Simulation summary

compound; space group; case; functional; remark; result; lab value
Ge; -; -; PBEsol; -; volume per atom 23 A^3/atom; volume = 22.64 Å³/atom (298 K, diffraction)
TiO2; Fm-3m; on the lattice of HfO2; HSE06; -; theoretical E_g 2.4 eV; unstrained TiO2 (phase not stated): band gap = 3.03 eV (300 K)
K₂PtH₆; Fm3̄m; (110) plane strained biaxially by -1.2%; PBE; -; "volumetric mass density 3.450 g/cm3; nearest-neighbor distance averaged over all atoms 1.923 Å; min. K–1NN distance 2.881 Å; first-shell K bond distance (max.) 2.937 Å; strain perpendicular to the (110) plane 0.920 %"; -
Mn₂Sb₂O₅; P3̄m1; -; rev-vdW-DF2; doubtful; "DOS within ~0.2 eV of E_F 0.120 states/eV per atom; spin polarization around the Fermi energy 67.97 %"; -
WMoRu₃Co₃; Pm; -; PBE; -; volume per atom 13 A^3/atom; -
La₂MoAl₈; P4/mmm; -; MACE-MPA-0 (machine-learned potential); -; bulk modulus B_0 66 GPa; -
Sr₂AgAuSb₂; P6̄m2; using the Sr₂AgAuBi₂ cell parameters; optB88-vdW; -; DOS within ~0.2 eV of E_F 0.034 states/eV per atom; -
AlB₇N₈; P6̄m2; -; PET-OMat-S+D3(BJ) (machine-learned potential); -; volume per atom 10 A^3/atom; -
HfSnTe₄; -; two-dimensional structure; HSE06; doubtful: this k-mesh is coarse for a metal; vacuum work function 5.4 eV; -
Gd₂AuSn₄; P4̄m2; using the Gd₂AuBi₄ cell parameters; PBEsol; doubtful; "DOS within ~0.2 eV of E_F 0.588 states/eV per atom; spin polarization around the Fermi energy -29.59 %"; -
ScYN₂; P3m1; using the ScInN₂ cell parameters; PBE; doubtful; orientationally averaged effective hole mass (harmonic average) 2.362 m_e; -
normal spinel MgGa₂O₄; -; -; WC; -; theoretical E_g 3.0 eV; -